MACE-MPA-0 (machine-learned potential) gives 4H-Ag a bulk modulus B of 81 GPa. As measured, Ag (Fm-3m) has a bulk modulus of 100 GPa (approximate value).
PBEsol predicts that a two-dimensional structure of MoTe2 has an electron affinity (EA) of 3.73 eV.
MACE-MPA-0 (machine-learned potential) predicts that HfN [P-6m2] has a V/N of 11.9 A^3/atom. Experiment gives HfN (Fm-3m) a volume of 11.53 Å³/atom (diffraction).
PW91 gives Nb2VN3 [Immm] (at 3 GPa) an electronic density of states near the Fermi level (within about 0.2 eV) of 0.564 states/eV per atom, a spin polarisation in the vicinity of the Fermi level of 21.50 % and a largest single-site spin moment (m_max) of 0.984 μ_B.
PET-MAD-S 1.6 (machine-learned potential) predicts that ZrTi3Si4 [P21/m] has an enthalpy of formation of -0.82 eV atom⁻¹.
PET-OMat-S (machine-learned potential) predicts that GeSe2 [I-42d] (+1.5% uniaxial strain along [001]) (remark: without LO-TO splitting) has an ω_max(Γ) of 279 cm^-1.
PBE+D3(BJ) predicts that Sc2Bi2As3Br3 [C2/m] (on the lattice of Sc2Bi2As3I3) has an electronic density of states near the Fermi level (within about 0.2 eV) of 0.131 states/eV per atom.
PBE gives MnZn4S5 [P3m1] (-0.8% biaxial strain in the (11-20) plane) a directional harmonic mean hole mass ⟨1/mh*⟩⁻¹ of 0.668 mₑ, a largest single-site spin moment (m_max) of 4.290 μ_B, a strain energy Es of 1.033 meV/atom and a mean biaxial stress (tension positive) of -0.942 GPa.
PBEsol predicts that L12 NiAu3 [Pm-3m] (remark: doubtful) has an electronic density of states near the Fermi level (within about 0.2 eV) of 0.648 states/eV per atom and an average vF of 4.915 10⁵ m/s.
PBE predicts that Ca2SiCO6 [R32] (+1.2% biaxial strain in the (0001) plane) has a lattice strain perpendicular to the (0001) planes of -1.321 %.
LDA predicts that CdI2-type NiTe2 (-0.75% biaxial strain in the (10-10) plane) has an electronic density of states near the Fermi level (within about 0.2 eV) of 0.529 states/eV per atom, an average vF of 6.218 10⁵ m/s, a strain energy Es of 0.902 meV/atom and a mean biaxial stress (tension positive) of -0.948 GPa.
revPBE gives VCo3N [Pm-3m] (remark: doubtful: it includes the strain energy of another functional's geometry) an enthalpy of formation of 0.05 eV atom⁻¹.
r2SCAN predicts that TaWC2 [P4/mmm] (+1.2% biaxial strain in the (100) plane) has an electronic density of states near the Fermi level (within about 0.2 eV) of 0.397 states/eV per atom, an average vF of 8.432 10⁵ m/s and a mean biaxial stress (tension positive) of 7.613 GPa.
PBEsol predicts that NaLiV2Se4 [P2/m] (+1.5% uniaxial strain along [001], other dimensions held) has a net spin moment of 0.50 μ_B/atom.
LDA predicts that zinc blende AlSb has a VRH Poisson's ratio of 0.276, an empirically estimated Vickers hardness of 4.478 GPa, a longitudinal wave velocity of the polycrystalline aggregate of 4.724 km s⁻¹, a transverse wave speed cT in a polycrystalline solid of 2.630 km s⁻¹ and a Debye temperature from elastic wave velocities of 284.4 K. Experiment gives it a Poisson's ratio of 0.26 (polycrystal, 298 K), a Knoop hardness of 413 kgf/mm², or 4.05 GPa (zincblende, 300 K), a longitudinal speed of sound of 4.91 km/s, a transverse speed of sound of 2.84 km/s and a Debye temperature of 292 K (referred to 0 K).
RPBE gives Al3SbAs2 [P3m1] an electron effective mass m* of 0.11 mₑ.